Computed values

With WC, we obtain for the (001) facet of thenardite (disodium sulfate) (space group Fddd) (slab thickness = 15.4 Å) a computed lowest direct bandgap of 5.079 eV.
With rev-vdW-DF2, we obtain for a sheet of PbBrI (space group R3m) (1 layer) a computed lowest direct bandgap of 2.984 eV.
Calculations on a 2D sheet of LiSbO2 (space group P4mm) (2-layer) with DFT-LDA yield a computed lowest direct bandgap of 2.137 eV.
Calculations on the (10-10) facet of wurtzite Si0.5Ge0.5 (space group P63mc) (H-capped slab of thickness 16.9 Å) with HSE06@PBE yield a computed lowest direct bandgap of 1.248 eV.
With DFT (PBEsol), we obtain for the (010) facet of Pt2SSe2Te (space group Cm) (slab thickness = 3.8 Å) a computed lowest direct bandgap of 0.639 eV.
With PBE+D3(BJ), we obtain for a 2D sheet of ordered Sb2Se0.5S2.5 (space group Cm) (2-layer) a computed lowest direct bandgap of 0.387 eV.
With r2SCAN meta-GGA, we obtain for cristobalite silicon(IV) oxide (space group P41212) a computed lowest direct bandgap of 6.175 eV. In the lab, SiO2 (P42/mnm) shows an optical gap of 8.75 eV (single crystal, 290 K, optical absorption threshold).
Calculations on MoSTe (space group R3m) with DFT (PBE) yield a computed lowest direct bandgap of 1.263 eV.
Calculations on the (11-20) surface of InAl2P3 (space group P3m1) (7.9 Å film) with HSE06@PBE yield a computed lowest direct bandgap of 2.306 eV.
Calculations on Sr2TiSnO6 (space group I4/m) with DFT (PBE) yield a computed lowest direct bandgap of 2.876 eV.
With DFT-LDA, we obtain for the (10-10) facet of ordered Ge0.75Si0.25 (space group P63mc) (H-capped slab of thickness 3.5 Å) a computed lowest direct bandgap of 1.536 eV.
With HSE06@PBE, we obtain for the (110) facet of aluminum orthotantalate (space group I41md) (slab thickness = 6.9 Å) a computed lowest direct bandgap of 5.394 eV.
Calculations on the (11-20) surface of GaAlNP (space group P3m1) (8.7 Å film) with PBE+D3 yield a computed lowest direct bandgap of 0.839 eV.
Calculations on the (11-20) facet of CuPt-ordered In0.5Al0.5P (slab thickness = 8.1 Å) with PBEsol+D3(BJ) yield a computed lowest direct bandgap of 1.712 eV. Experiment gives In0.5Al0.5P (alloy, F-43m) a smallest direct gap of 2.61 eV (film, 6e+17 carriers per cm³, p-type cladding layer in laser structure, photoreflectance).
Calculations on the (11-20) facet of alpha-silver gallate (space group R-3m) (slab thickness = 6.0 Å) with HSE06@PBE yield a computed lowest direct bandgap of 2.084 eV. Measurements on bulk AgGaO2 (Pna21) find a band gap of 2.19 eV (powder).
Calculations on Zr2SnPtS8 (space group C2/m) with HSE06 hybrid DFT yield a computed lowest direct bandgap of 1.593 eV.
With PBEsol+D3(BJ), we obtain for the (11-20) facet of rubidium hexafluoroarsenate(V) (space group R-3) (slab thickness = 7.6 Å) a computed lowest direct bandgap of 5.708 eV.
With DFT (PBE), we obtain for the (11-20) facet of SrGeTeS6 (space group P312) (slab thickness = 12.7 Å) (remark: doubtful: the cells may differ in a second way, such as a distortion that only some of them made, so their differences needn't come from the stated change) a computed lowest direct bandgap of 1.727 eV.
With DFT (PBE), we obtain for the (10-10) facet of Na2MgSn (space group P63/mmc) (slab thickness = 4.3 Å) a computed lowest direct bandgap of 0.266 eV.
Calculations on the (11-20) facet of NaInSe2 (space group R-3m) (slab thickness = 7.9 Å) with vdW-DF yield a computed lowest direct bandgap of 1.934 eV.
With DFT (PBE), we obtain for BiSi2NbO8 (space group I-4m2) a computed lowest direct bandgap of 0.969 eV.
With HSE06@PBE, we obtain for the (010) facet of MgSn2O3 (space group P21/m) (slab thickness = 8.0 Å) a computed lowest direct bandgap of 2.499 eV.
Calculations on a film, in (11-20) orientation, of thallium bismuth ditelluride (approximately 11 Å thick, with Sb on the outermost Bi sites) with DFT (PBE) (remark: doubtful: the gap is so narrow that the bands may be crossed or inverted) yield a computed lowest direct bandgap of 0.277 eV.
With RPBE+D3, we obtain for the (100) facet of tetragonal rutile tin(IV) oxide (slab thickness = 4.8 Å) a computed lowest direct bandgap of 1.868 eV. Experimentally, SnO2 (P42/mnm) has a band gap of 3.5 eV (n-type electrode).